Calculations on I at the S position in a sheet of ordered GeS0.25Se0.75 (1 in 4) with PBE (remark: doubtful: it includes the strain energy of another functional's geometry) yield a substitutional energy of 1.0 eV. Calculations on ordered Si0.5Ge0.5 (No. 51) with LDA yield an E_form of 0.0 eV per atom. With PBEsol, we obtain for ordered Mg2Sn0.5Ge0.5O2Se2 (No. 8) a theoretical density of 3.841 g/cm³, an average distance from each atom to its closest neighbor of 2.062 angstrom, an a-axis lattice constant of 10.87 angstrom, a b of 9.140 angstrom, a c lattice constant of 5.819 angstrom and a conventional unit-cell parameter β of 91.60 deg. Calculations on the (11-20) facet of Al6YLa (No. 187) (6.4 Å film) with r2SCAN yield an average DOS within approximately ±0.2 eV of the Fermi level of 0.692 states/eV per atom. Calculations on the (10-11) facet of AlGaO3 (No. 148) (12.2 Å film) with LDA yield a valence band maximum below the vacuum level of 7.3 eV. Calculations on the (010) facet of AlGaInAs3 (No. 44) (10.3 Å film) with WC yield a valence band maximum below the vacuum level of 4.9 eV. Calculations on Al2PAs (R3m) with r2SCAN yield a computed maximum bandgap in the neighbourhood of the Fermi energy of 1.711 eV and a computed highest occupied to lowest unoccupied eigenvalue gap of 1.711 eV. Calculations on Co2SbAsSe2 (No. 4) with PBEsol yield a shortest interatomic distance d_min of 2.340 angstrom. Calculations on P at the Ge position (next to 1 Ge and 3 Sn) in ordered Sn0.5Ge0.5 (No. 164) (6.25% P) with r2SCAN yield an a-axis lattice constant of 4.333 angstrom, a c lattice constant of 14.15 angstrom, an avg. dopant–NN distance (4 neighbors) of 2.592 angstrom and a change in cell volume per atom of 0.012 %. Calculations on a neutral As vacancy (site 2 of 7) in AlIn6As7 (No. 1) (28-atom cell) with r2SCAN yield an average outward relaxation of the first-neighbor shell around the defect of -0.221 angstrom and a greatest distance moved by any host atom of 0.637 angstrom. With PBEsol, we obtain for Mn substituting for Fe in FeTeSe (Pmn21) (25% Mn) a computed highest occupied to lowest unoccupied eigenvalue gap of 0.000 eV. Calculations on Sn2PbBaO6 (No. 225) with PBEsol yield a VRH shear modulus G of 92.21 GPa, a Hill Young's modulus EH of 231.3 GPa and a highest zone-center phonon frequency of the computed cell of 763.4 cm^-1. Calculations on a (100)-oriented film of CoMnF4 (about 10 Å thick ({110} on the underlying tetragonal axes)) with HSE03 (remark: not the ground state) yield a valence band maximum below the vacuum level of 6.0 eV. With r2SCAN, we obtain for SiGeO4 (Pnc2) an energy relative to the composition-weighted average of GeO2 and SiO2 in their Pbcn forms of 21.18 meV atom⁻¹. With PBEsol, we obtain for Hg7K2 (No. 164) an E_form of -0.2 eV per atom. With PBEsol, we obtain for ordered AcOBr0.75Cl0.25 (No. 107) a bulk elastic modulus of 63 GPa. With PBEsol, we obtain for the (010) facet of gold monoselenide (No. 12) (7.5 Å film) an average DOS within approximately ±0.2 eV of the Fermi level of 0.257 states/eV per atom. With PBEsol, we obtain for AlCu (P-6m2) an a-axis lattice constant of 2.752 angstrom, a c lattice constant of 4.033 angstrom, a theoretical density of 5.684 g/cm³, an average distance from each atom to its closest neighbor of 2.567 angstrom and a shortest interatomic distance d_min of 2.567 angstrom. Experiment gives AlCu (η, C2/m) a density of 5.31 g/cm³. Calculations on neutral interstitial H in Sc2Ge2Te5 (No. 164) (36-atom cell) with rev-vdW-DF2 yield a total magnetic moment per cell of 1 μ_B and a largest local magnetic moment (spin contribution) of 0.250 μ_B. With PBE, we obtain for hawleyite (cadmium(II) sulfide) a computed bandgap energy of 1.2 eV. Measurements on it find a band gap of 2.5 eV. With LDA, we obtain for the (010) facet of AgAu2 (No. 71) (4.1 Å film) an average DOS within approximately ±0.2 eV of the Fermi level of 0.328 states/eV per atom. Calculations on ordered Al0.75Ga0.25N (No. 186) with PBE+D3(BJ) (remark: doubtful: it includes the strain energy of another functional's geometry) yield an E_form of -1.4 eV per atom. With PBE0@PBE, we obtain for the (110) surface of zinc-blende CdSe (F-43m) (8.6 Å film) a computed bandgap energy of 2.9 eV. Experiment gives bulk CdSe (sphalerite, F-43m) a band gap of 1.7 eV (300 K, direct). Calculations on a neutral Na antisite on the Ag site (site 1 of 2) in Na5Ag3O4 (No. 139) (24-atom cell) with PBE yield an average outward relaxation of the first-neighbor shell around the defect of 0.050 angstrom and a greatest distance moved by any host atom of 0.070 angstrom. Calculations on Bi at the Sn position in ordered Sn0.2Si0.8C (No. 156) (1 in 4) with LDA (remark: doubtful: it includes the strain energy of another functional's geometry) yield a substitutional energy of 3.5 eV. With PBE, we obtain for a neutral Si vacancy in ordered Sn0.875Si0.125 (No. 215) (32-atom cell, Sn-rich) a formation enthalpy of 1.2 eV. With LDA, we obtain for ordered Al0.75In0.25 (No. 221) an average DOS within approximately ±0.4 eV of the Fermi level of 0.439 states/eV per atom and a ΔH_mix from the Fm-3m end members Al and In of 131.4 meV atom⁻¹. Calculations on tetragonal caesium superoxide with PBE+D3 yield a volume of 25 A^3/atom. Experiment gives it a volume of 24.55 Å³/atom (diffraction). With PBEsol, we obtain for Mn at the Fe position in B2 CoFe (No. 221) (1 in 16) an a-axis lattice constant of 2.801 angstrom, an avg. dopant–NN distance (8 neighbors) of 2.441 angstrom and a change in cell volume per atom of 0.230 %. Calculations on the (010) facet of yttrium orthoniobate (No. 13) (10.8 Å film) with PBEsol (remark: doubtful: the result may have an error that comes from the set-up or the analysis) yield a surface energy γ of 1.4 J/m2. Calculations on a nanosheet of Sn2HfSSe5 (No. 8) (2 layers) with r2SCAN+D3(BJ) yield an energy of cleavage of 0.3 J/m2. Calculations on AlBP2 (No. 115) with r2SCAN+D3(BJ) (remark: doubtful: the cell and its end members may not have kept one structure) yield an energy relative to the composition-weighted average of BP and AlP in their F-43m forms of 280.0 meV atom⁻¹.